First-principles data

GaAs, at 8 GPa | PBEsol | Hill shear modulus: 45.72 GPa | Young's modulus E in the Hill approximation: 119.7 GPa | C11: 144.6 GPa | C12: 84.45 GPa | C44: 60.57 GPa [lab value: GaAs (F-43m) at ambient pressure: shear modulus 46.6 GPa, Young's modulus 117 GPa, C11 118.8 GPa (single crystal, 298 K, adiabatic), C12 53.2 GPa; GaAs (zincblende, F-43m) at ambient pressure: C44 59.4 GPa (single crystal, pure)]